Computed values

[HSE06] MgSO (#160), +0.8% biaxial strain in the (0001) plane: calculated electronic band gap = 0.68 eV
[PBE0@PBE] quartz-type gallium arsenate, -1.5% biaxial strain in the (11-20) plane: calculated electronic band gap = 5.69 eV
[HSEsol] niobium nitride (#109): calculated electronic band gap = 0.96 eV [observed: NbN (Fm-3m): band gap 0 eV (a metal, no gap)]
[HSE06@PBE] Mg₅ZnO₆ (#65), at 7.5 GPa: calculated electronic band gap = 5.05 eV
[PBEsol] Al₄GaN₅ (#160), -0.8% biaxial strain in the (0001) plane: calculated electronic band gap = 2.76 eV
[GW (G0W0 from PBEsol)] h-BN (P63/mmc), +2.4% biaxial strain in the (0001) plane: calculated electronic band gap = 4.83 eV [observed: unstrained BN (hexagonal (α-BN), P63/mmc): band gap 6.0 eV (approximate)]
[PBE+rVV10L] ZrSSe (#12), +1.5% uniaxial strain along [010], other dimensions held: calculated electronic band gap = 0.39 eV [observed: unstrained ZrSSe (alloy, P-3m1): band gap 1.32 eV (optical absorption)]
[PBEsol] SnSi₃O₈ (#65): calculated electronic band gap = 3.33 eV
[r2SCAN] GdPtSb (#216): calculated electronic band gap = 0.26 eV
[r2SCAN] W₂Mo (#67): calculated electronic band gap = 0.00 eV
[GW (G0W0 from LDA)] ZrPI (#156): calculated electronic band gap = 2.09 eV
[PBE] Co₂Li₁₁ (#217) (remark: not the ground state): calculated electronic band gap = 0.00 eV
[PBE] BaFe2PSb (I4mm): calculated electronic band gap = 0.00 eV
[GLLB-SC] ScGe₂SbTe₅ (#156), +4.5% shear strain between [1-100] and [0001]: calculated electronic band gap = 0.77 eV
[LAK] YMn₂Si₂ (#139): calculated electronic band gap = 0.00 eV
[r2SCAN] KLaSn2O6 (P4/mmm): calculated electronic band gap = 2.26 eV